alpha-NaFeO2-type HfSrN2 / DFT (r2SCAN) / atomic volume 14 A^3/atom
monoclinic WMnYRbO6 (P21) / r2SCAN+U+rVV10 / atomic volume 14 A^3/atom
orthorhombic GeS (Pnma) / rev-vdW-DF2 / atomic volume 21 A^3/atom; vs experimental value: volume 20.48 Å³/atom (diffraction)
CaMnSi2O6 (C2/c) / r2SCAN+U / atomic volume 12 A^3/atom; vs experimental value: volume 11.65 Å³/atom (diffraction)
cubic PbGe3Te4 (Pm-3m) / r2SCAN+rVV10 / atomic volume 28 A^3/atom
triclinic SnAg4Se5 (P1) / DFT (r2SCAN) / atomic volume 27 A^3/atom
cubic Zn3Nb3C (Fd-3m) / DFT (r2SCAN) / atomic volume 14 A^3/atom
orthorhombic barium disilicate (Cmce) / hybrid DFT (HSE06) / atomic volume 11 A^3/atom; vs experimental value: BaSi2O5 (Pnma): volume 15.05 Å³/atom (diffraction)
orthorhombic caesium tellurate (Pnma) / r2SCAN+rVV10 / atomic volume 23 A^3/atom
trigonal Cs24Pr8Sb15O48B (P3m1) / DFT (r2SCAN) / atomic volume 23 A^3/atom
trigonal CuRh2 (P-3m1) / r2SCAN+D4 / atomic volume 13 A^3/atom
Ca2TaMoO6 (P21/c) / r2SCAN+U+rVV10 / atomic volume 12 A^3/atom
monoclinic Zn24Hg7MgSe32 (Cm) / HSEsol / atomic volume 24 A^3/atom
rhombohedral HgCu2Se3 (R3m) / r2SCAN+rVV10 / atomic volume 23 A^3/atom
tetragonal Mo4W4V3 (I4/mmm) / DFT (r2SCAN) / atomic volume 15 A^3/atom
hexagonal Ru5Ta (P-62m) / DFT (LDA) / atomic volume 14 A^3/atom
monoclinic Ga4K2O7 (P21/c) / r2SCAN+rVV10 / atomic volume 14 A^3/atom
orthorhombic strontium magnesium tetrafluoride (Cmc21) / r2SCAN+rVV10 / atomic volume 13 A^3/atom; vs experimental value: SrMgF4 (P21): volume 13.20 Å³/atom (150 K, diffraction)
monoclinic tungstia (P21/c) / r2SCAN+U / atomic volume 13 A^3/atom; vs experimental value: WO3 (P4/nmm): volume 13.83 Å³/atom (diffraction)
orthorhombic TiCa2O4 (Pbam) / hybrid DFT (HSE06) / atomic volume 12 A^3/atom
tetragonal Sn4CaTe5 (I4/mmm) / rev-vdW-DF2 / atomic volume 32 A^3/atom
CaAl4O7 (C2/c) / hybrid DFT (HSE06) / atomic volume 12 A^3/atom; vs experimental value: volume 12.32 Å³/atom (diffraction)
layered perovskite Ti2Ca3O7 / PBE0 / atomic volume 12 A^3/atom
monazite-type lanthanum orthoarsenate (P21/c) / hybrid DFT (HSE06) / atomic volume 14 A^3/atom
rhombohedral Au3PbO6 (R-3) / DFT (r2SCAN) / atomic volume 17 A^3/atom
MnAl31Bi16P16 (C2) / r2SCAN+rVV10 / atomic volume 25 A^3/atom
orthorhombic NiSc2Si3 (Amm2) / DFT (r2SCAN) / atomic volume 15 A^3/atom
rhombohedral Ag3SF (R3) / DFT (r2SCAN) / atomic volume 18 A^3/atom
orthorhombic BiSnLa (Cmcm) / r2SCAN+rVV10 / atomic volume 31 A^3/atom
rhombohedral PbHfB2O6 (R-3) / DFT (r2SCAN) / atomic volume 12 A^3/atom
YPt2B (P6222) / DFT (r2SCAN) / atomic volume 16 A^3/atom
orthorhombic ordered Hf0.125Ti0.875O2 (Immm) / r2SCANh / atomic volume 11 A^3/atom